Simulation summary

orthorhombic NiCdF₄ in Cmmm / LDA+U / electron effective mass 0.46 m_e
hexagonal Ga₃PtNb₂ in P6₃/mmc, (101̄0) slab, 13.4 Å film / HSE06 hybrid DFT / work function 4.08 eV
tetragonal ordered GaP₀.₈Sb₀.₂ in I4̄ / PET-OMAD-S+D3(BJ) (machine-learned potential) / formation energy -0.30 eV/atom
inverse perovskite InLa₃N / r2SCAN meta-GGA / density of states within about 0.4 eV of the Fermi level 0.494 states/eV per atom
monoclinic V₃Ti₅C₄ in Cm, neutral missing Ti atom (Va_{Ti}) (site 2 of 5), 36-atom cell, from the pure elements / MS-B86bl (remark: doubtful: it includes the strain energy of another functional's geometry) / formation energy 5.07 eV
ZrNb4Mn5 in P4/mmm, (101) surface, 9.0 Å film / DFT (PBEsol) / density of states within about 0.2 eV of the Fermi level 0.722 states/eV per atom / spin polarisation near the Fermi level 0.37 % / largest spin moment on one atom 3.596 μB
monoclinic Co₁₀Rh₃Ir₃ in C2 / SOGGA / magnetic moment 1.16 μB/atom
cubic CoTaSi in F4̄3m, W substituting for Ta (WTa), 1 in 8 / rVV10 / substitution energy 1.60 eV
tetragonal Al₄Ru₅Ta in P4/mmm / HSEsol / density of states within about 0.4 eV of the Fermi level 0.378 states/eV per atom
tetragonal ordered YCu₄Al₁.₅Ga₀.₅ in P4̄m2 / r2SCAN meta-GGA / reflectance at 589 nm 52.05 % / refractive index at 589 nm 2.958 / refractive index at 193 nm 1.106 / extinction coefficient at 193 nm 1.982
Ag3In in C2/m, Cd substituting for In, 1 in 8 / DFT (PBEsol) / substitution energy -0.02 eV
orthorhombic AgAuLa₂Mg₄ in Amm2, (110) slab, 8.0 Å film / r2SCAN meta-GGA / density of states within about 0.2 eV of the Fermi level 0.749 states/eV per atom
orthorhombic MnKF₃ in Pnma / vdW-DF2 (remark: not the ground state) / largest spin moment on one atom 4.561 μB [measured: ordered moment 4.8 μB (for Mn, 10 K, neutron powder diffraction)]
monoclinic Pd₃NiY₄Si₂ in Cm / DFT (PBEsol) / density of states within about 0.4 eV of the Fermi level 0.655 states/eV per atom / energy of mixing from Y2Ni2Si and Y2Pd2Si in the Immm structure 3.038 meV/atom
orthorhombic Ti₂C in Pnma, (100) slab, 9.9 Å film / DFT-LDA (remark: doubtful: it includes the strain energy of another functional's geometry) / surface energy 3.07 J/m2
monoclinic In₄Rb₄PoTe₃ in Cm / PET-MAD-S 1.6 (machine-learned potential) / volume 39.9 Å³/atom